{"compound": "FeZn2", "space_group": "I4/mmm", "system": "spins parallel", "method": "DFT-PBEsol", "V/N [Å³ per atom]": 13}
{"compound": "MgTaRuIr", "space_group": "F-43m", "method": "DFT-PBEsol", "V/N [Å³ per atom]": 15}
{"compound": "CsLiGeF6", "space_group": "P312", "method": "PBEsol+D3(BJ)", "V/N [Å³ per atom]": 16}
{"compound": "Li5MnPt6", "space_group": "Immm", "system": "ferromagnetic configuration", "method": "DFT-PBEsol", "V/N [Å³ per atom]": 13}
{"compound": "W3MoO12", "space_group": "Cm", "method": "PET-OMAD-S (machine-learned potential)", "V/N [Å³ per atom]": 14}
{"compound": "Sr2MgSe3", "space_group": "Immm", "method": "DFT-HSE06", "V/N [Å³ per atom]": 27}
{"compound": "CuSc4MnSe8", "space_group": "R3m", "method": "DFT-PBEsol", "V/N [Å³ per atom]": 23}
{"compound": "Cu2ZnSiSSe3", "space_group": "Cm", "system": "Cm site ordering, fraction of unlike pairs = 50%", "method": "PET-OMAD-S (machine-learned potential)", "V/N [Å³ per atom]": 20}
{"compound": "Ge2SSe", "space_group": "R3m", "method": "rVV10", "V/N [Å³ per atom]": 25}
{"compound": "CdO", "space_group": "P3m1", "method": "DFT-PBEsol", "V/N [Å³ per atom]": 16, "measured": "CdO (Fm-3m): volume = 12.95 Å³/atom (diffraction)"}
{"compound": "In2ZrCl6", "space_group": "P-31m", "system": "at a pressure of 1.5 GPa", "method": "vdW-DF-cx", "V/N [Å³ per atom]": 28}
{"compound": "Ag2CdSiSe3Te", "space_group": "Cm", "system": "at 1 GPa", "method": "MACE-MPA-0 (machine-learned potential)", "V/N [Å³ per atom]": 27}